Crystal & Symmetry & Case & measured & Method & Computed band-gap energy [eV] \\
\hline
orthorhombic HfO$_{4}$Si & Cmmm, No. 65 & biaxially strained by -3% in the (001) plane & unstrained HfO4Si (amorphous): band gap = 6.0 eV & PBE0@PBE & 4.68 \\
cubic Co$_{4}$TaW & F-43m, No. 216 & ferromagnetic order & - & PW91 & 0.00 \\
double perovskite AgCl$_{6}$K$_{2}$Sb & - & - & - & HSEsol & 2.05 \\
monoclinic ordered Hf$_{0.5}$Ti$_{0.5}$S$_{2}$ & P2/m, No. 10 & 4 GPa & - & vdW-DF-cx & 0.00 \\
orthorhombic N$_{2}$SnZn & Ima2, No. 46 & - & - & SCAN & 0.00 \\
CaPbTi2O5S & Amm2 & at 2.5 GPa & - & r²SCAN+rVV10 & 1.93 \\
trigonal Al$_{2}$Si$_{2}$Sr & P-3m1, No. 164 & +3% biaxial strain in (0001), no Poisson relaxation & - & DFT-PBE & 0.00 \\
tetragonal AuLa$_{2}$Zn & P4/mmm, No. 123 & - & - & BLYP & 0.00 \\
monoclinic ordered MoSe$_{1.75}$Te$_{0.25}$ & Pm, No. 6 & biaxially strained by +4.5% in the (001) plane & - & DFT (LDA) & 0.26 \\
H2Sb2TiO6 & P-3m1 & on the lattice of H2Sb2ZrO6 & - & DFT-PBE & 1.97 \\
P-AuBr & - & biaxially strained by -2.4% in the (001) plane & - & DFT-HSE06 & 1.96 \\
α-NaS & P-62m & -3% uniaxial strain along [1-100], other dimensions held & - & HSE06@PBE & 1.77 \\
TiO2 & P3221 & - & TiO2 (phase not stated): band gap = 3.0 eV (bulk) & PBE0 & 5.81 \\
rock-salt NY & - & -1.6% [110] uniaxial strain & unstrained NY (Fm-3m): band gap = 1.5 eV & B3LYP & 1.56 \\
trigonal As$_{5}$In$_{6}$Sb & P3m1, No. 156 & - & - & PBE0 & 0.56 \\
monoclinic SSeSn & P2/m, No. 10 & +1% [001] uniaxial strain & SSeSn (alloy, P-3m1): band gap = 1.59 eV (nanostructure, diffuse reflectance) & B3LYP & 1.79 \\
monoclinic ordered WS$_{1.5}$Se$_{0.5}$ & Cm, No. 8 & +2% biaxial strain in (100), no Poisson relaxation & - & PBE+D3(BJ) & 0.79 \\
trigonal ordered NbS$_{0.5}$SeTe$_{0.5}$ & P3m1, No. 156 & biaxially strained by +1% in the (0001) plane & - & optB88-vdW & 0.00 \\
cubic CaO$_{3}$Ti & Pm-3m, No. 221 & - & CaO3Ti (Pnma): band gap = 3.6 eV (approximate) & DFT-PBEsol & 1.83 \\
LuCl3 & P63/m & on the lattice of LaCl3 & - & rev-vdW-DF2 & 4.32 \\
monoclinic AgCuSe$_{3}$Sn & Cm, No. 8 & uniaxial strain ∥ [100]: +1.5%, transverse dimensions constant & - & PBE+D3 & 0.00 \\
tetragonal Ba$_{2}$O$_{6}$SnTi & P4mm, No. 99 & +2% biaxial strain in (001), no Poisson relaxation & - & DFT-PBEsol & 1.83 \\
orthorhombic AlNbO$_{6}$Pb$_{2}$ & Pmm2, No. 25 & - & - & DFT-PBEsol & 1.41 \\
ZrGeSiO6 & P2 & at 10 GPa & - & DFT-r2SCAN & 5.24 \\